Calculations on Ge1 Si1 W1 (P4/nmm) with PET-OMat-S (machine-learned potential) yield a lowest optical phonon frequency at Γ (imaginary shown as negative) of 115.9 cm-1.
Calculations on Ta2WN3 (P-62m) with DFT (PBE) yield a cell volume per atom of 11.2 Å³/atom.
Calculations on fluorite-type SrCl2 (Fm-3m) (ε_biax = -1% in the (110) plane) with PET-MAD-S 1.6 (machine-learned potential) yield a cell volume per atom of 28.2 Å³/atom. Experimentally, unstrained SrCl2 (Fm-3m) has a volume of 28.23 Å³/atom (diffraction).
With DFT (PBEsol), we obtain for WAs (I41md) a theoretical band-gap energy of 0.00 eV.
With DFT-LDA, we obtain for ordered Ge0.25Si0.75 (R3m) a cell volume per atom of 20.2 Å³/atom.
Calculations on B1 Ga1 P2 (R3m) with PET-MAD-S 1.6 (machine-learned potential) yield a cell volume per atom of 15.7 Å³/atom.
Calculations on Al1 Ti1 (Pnma) with DFT (PBEsol) yield a D(E) averaged from about 0.2 eV below to about 0.2 eV above E_F of 0.630 states/eV per atom.
With DFT (PBEsol), we obtain for Na2O (Fm-3m) a theoretical E_g (direct) of 1.952 eV.
With DFT (PBEsol), we obtain for rock-salt ScAs (remark: without LO-TO splitting) a highest Γ-point phonon frequency of 248 cm-1.
With DFT (PBEsol), we obtain for ordered Sn0.25Si0.75 (P3m1) a VRH shear modulus G of 40.25 GPa, a Young's modulus (Voigt–Reuss–Hill average) of 102.2 GPa, an elastic modulus C11 of 127.1 GPa, an elastic modulus C12 of 55.06 GPa, an elastic modulus C13 of 32.70 GPa and an elastic modulus C33 of 168.8 GPa.
With DFT (PBE), we obtain for B2 IrGa a longitudinal wave velocity of the polycrystalline aggregate of 4.237 km s⁻¹, a polycrystalline transverse sound velocity of 1.643 km s⁻¹ and a Θ_D (elastic) of 228.5 K.
Calculations on Cu (Fm-3m) with DFT (PBE) yield a D(E) averaged from about 0.4 eV below to about 0.4 eV above E_F of 0.324 states/eV per atom.
Calculations on layered rock-salt NaInO2 (cell parameters taken from CuInO2) with LAK yield a theoretical E_g (direct) of 1.741 eV. As measured, unstrained NaInO2 (R-3m) has a band gap of 3.9 eV (powder).
With DFT (PBEsol), we obtain for hcp Os a basal-plane ρλ of 6.373 10⁻¹⁶ Ω m² and a ρ × λ parallel to the c axis of 4.298 10⁻¹⁶ Ω m².
With HSE06@PBE, we obtain for β-cristobalite SiO2 (I-42d) (ε_biax = -3% in the (110) plane) a theoretical band-gap energy of 7.95 eV. Experimentally, unstrained SiO2 (phase not stated) has a band gap of 9.0 eV (indirect).
Calculations on B1 BaSe (ε_biax = +0.75% in the (001) plane) with MS2 yield a theoretical E_g (direct) of 2.504 eV. In experiments on unstrained BaSe (NaCl type, Fm-3m), the smallest direct gap is 3.66 eV (single crystal, 2 K, direct gap at X point).
With DFT (PBEsol), we obtain for Ag2 Ga1 Sc1 (Fm-3m) a ΔH_f of -0.34 eV atom⁻¹.
With PET-OMAD-S (machine-learned potential), we obtain for TiCuAl2 (R3m) a lowest optical phonon frequency at Γ (imaginary shown as negative) of 96.95 cm-1.
With DFT (PBEsol), we obtain for Mo1 N2 Ti1 (P-6m2) a bulk elastic modulus of 332 GPa.
With r2SCAN meta-GGA, we obtain for Ti2InC MAX phase a cell volume per atom of 15.0 Å³/atom.
Calculations on Ta3NbC2 (P3m1) with r2SCAN meta-GGA yield a mass per unit volume of 13.15 g/cm3, an average nearest-neighbor distance of 2.190 Å, a lattice parameter a of 3.116 Å, a c of 9.906 Å and a mean distance between the niobium site and the 3 closest atoms of 2.200 Å.
Calculations on As1 Ga1 P2 Sb2 (I-4m2) with DFT (PBEsol) yield a mass per unit volume of 4.877 g/cm3, an average nearest-neighbor distance of 2.519 Å, a lattice parameter a of 3.850 Å, a c of 20.68 Å and a mean distance between the antimony site and the 4 closest atoms of 2.712 Å.
Calculations on Hf1 Mo1 N2 (P-6m2) with DFT (PBEsol) yield a Θ_D (elastic) of 610.8 K.
With DFT (PBEsol), we obtain for sudburyite (PdSb) (P6_3/mmc) ((0001)-plane biaxial strain: +3%, cell clamped out of plane) a D(E) averaged from about 0.2 eV below to about 0.2 eV above E_F of 0.507 states/eV per atom, a mean Fermi speed of 7.515 10⁵ m/s, a direction-averaged Drude plasma frequency of 6.580 eV, a Drude ħω_p (ab-plane component) of 6.720 eV, an unscreened plasma frequency along c of 6.291 eV and a directionally averaged resistivity–mean free path product of 10.08 10⁻¹⁶ Ω m².
Calculations on ordered Sc0.5Ga0.5N (R3m) (cell parameters taken from ScInN2) with DFT (PBEsol) yield an average nearest-neighbor distance of 2.080 Å and a mean distance between the gallium site and the 4 closest atoms of 2.102 Å.
With vdW-DF-cx, we obtain for antifluorite Li2Se (pressurized to 4 GPa) an orientationally averaged effective hole mass (harmonic average) of 0.561 m_e.
Calculations on hexagonal WC (P-6m2) ([0001] axis strained uniaxially by -1.2%) with DFT (PBEsol) yield a ρ_ab (phonon-limited, 300 K) of 9.769 uOhm cm, a phonon-limited resistivity along the c axis at 300 K of 12.26 uOhm cm, an electron-phonon mass enhancement parameter λ of 0.154 and an electron mean free path λ (300 K) of 24.93 nm. Experiment gives unstrained WC (P-6m2) a resistivity of 19 μΩ cm. Experiment gives unstrained WC (WC type, P-6m2) a resistivity of 19.2 μΩ cm.
Calculations on Br2 Ca1 (Fm-3m) with DFT (PBEsol) yield a mass per unit volume of 3.795 g/cm3, an average nearest-neighbor distance of 3.051 Å, a lattice parameter a of 7.047 Å and a mean distance between the bromine site and the 4 closest atoms of 3.051 Å. As measured, Br2 Ca1 (Pnnm) has a density of 3.353 g/cm³ (given as specific gravity).
Calculations on C3 Hf2 Ti1 (P-3m1) with r2SCAN meta-GGA yield a D(E) averaged from about 0.2 eV below to about 0.2 eV above E_F of 0.126 states/eV per atom.
Calculations on rock-salt SrTe with DFT (PBEsol) yield a conduction-band effective mass of 0.33 m_e.
Calculations on rock-salt ScP with DFT (PBEsol) yield a bulk elastic modulus of 105 GPa.
With DFT-LDA, we obtain for ordered Sc0.5In0.5N (P4/mmm) a VRH shear modulus G of 126.7 GPa, a Young's modulus (Voigt–Reuss–Hill average) of 316.0 GPa, an elastic modulus C11 of 403.4 GPa, an elastic modulus C12 of 93.40 GPa and an elastic modulus C13 of 135.7 GPa.